ReO3-type tungsten(VI) oxide by GW (G₀W₀@PBEsol) => computed Eg 1.03 eV; vs lab value: WO3 (P21/c): band gap 2.6 eV (bulk)
ZnSnSSe (P4/mmm) by r2SCAN => E_f -0.41 eV per atom
ordered Ba0.5Ca0.5TiO3 (P4/mmm), +1% biaxial strain in the (001) plane by PBEsol => computed Eg 1.79 eV
MgCd3Se4 (Amm2) by revPBE => computed Eg 0.94 eV
MgBaK2P2O8 (P-3m1), -0.5% biaxial strain in the (0001) plane by PET-OMat-S+D3(BJ) (machine-learned potential) => energy relative to the unstrained structure 0.451 meV per atom, average in-plane stress (tensile positive) -1.105 GPa
Ni3CoGeSi3 (Pm), at 6 GPa by PBEsol => mean atomic volume 11.7 Å³ per atom
rock-salt VC (Fm-3m) by PBEsol (remark: doubtful) => E_f -0.49 eV per atom; vs lab value: formation enthalpy -100.9 kJ/mol (298 K)
La-123 (Ba2LaCu3O7) (Pmmm), -2% uniaxial strain along [001] by PBE (remark: doubtful) => density of electronic states g(E) within roughly 0.4 eV on either side of the Fermi level 0.388 states/eV per atom
Pd2Zn3 (P4/mmm), on the lattice of Pd2Cu3 by LDA => density of electronic states g(E) within roughly 0.2 eV on either side of the Fermi level 0.273 states/eV per atom
PbTiO3 (Amm2) by PBEsol => mean atomic volume 12.3 Å³ per atom; vs lab value: PbTiO3 (P4mm): volume 12.62 Å³/atom (298 K, diffraction)
PbMg2SSe2 (P-3m1) by r2SCAN => mean atomic volume 22.4 Å³ per atom
ordered Ta0.25Nb0.75Se2 (P2/m), +1.5% uniaxial strain along [100], other dimensions held by PBEsol => density of electronic states g(E) within roughly 0.4 eV on either side of the Fermi level 0.637 states/eV per atom
fcc copper by PBEsol => density of electronic states g(E) within roughly 0.2 eV on either side of the Fermi level 0.296 states/eV per atom, average Fermi velocity 10.99 10⁵ m/s, Voigt–Reuss–Hill shear modulus 58.80 GPa, Young's modulus (Voigt–Reuss–Hill average) 157.7 GPa, elastic tensor component C11 205.5 GPa, elastic tensor component C12 145.5 GPa; vs lab value: shear modulus 45.5 GPa (polycrystal, 291 K, worked, oscillation method), Young's modulus 125 GPa (annealed), C11 170 GPa (fcc, single crystal, 298 K), C12 121 GPa (fcc, single crystal, 298 K)
ordered Mg0.125Zn0.875O (Pm), -1% uniaxial strain along [001] by rigid-ion Morse (force field) => mean atomic volume 11.7 Å³ per atom
copper scandium oxide (CuScO2) (P4/mmm) by RPBE+U => computed Eg 0.00 eV; vs lab value: CuScO2 (phase not stated): optical gap 3.3 eV
antimony (Sb) (R-3) by SCAN => computed Eg 0.00 eV; vs lab value: Sb (amorphous): band gap 0.1 eV
NbAl5 (P6322), -0.8% uniaxial strain along [0001] by AM05 (remark: doubtful: the average over energy may be far from the value at the Fermi level itself, and can even change the other way) => density of electronic states g(E) within roughly 0.4 eV on either side of the Fermi level 0.495 states/eV per atom
ordered Ta0.25Nb0.75S2 (P-6m2) by PBE+D3(BJ) => mean atomic volume 18.8 Å³ per atom
AgNa5Te3 (P-62m) by r2SCAN => mean atomic volume 33.0 Å³ per atom
ordered InSe0.75S0.25 (P3m1) by PBE+D3(BJ) => computed direct gap Eg,dir 0.473 eV
Hf2Si2PBr (P4mm) by revPBE => mean atomic volume 18.8 Å³ per atom
ordered Mg0.25Zn0.75Se0.5Te0.5 (P3m1) by PBEsol => mean atomic volume 26.1 Å³ per atom
tetragonal strontium hafnate, -2.25% biaxial strain in the (001) plane, other dimensions held by PBEsol => energy relative to the unstrained structure 15.95 meV per atom, average in-plane stress (tensile positive) -8.876 GPa
beta-nickel monoaluminide by PET-OMAD-S (machine-learned potential) => B0 156 GPa; vs lab value: bulk modulus 158 GPa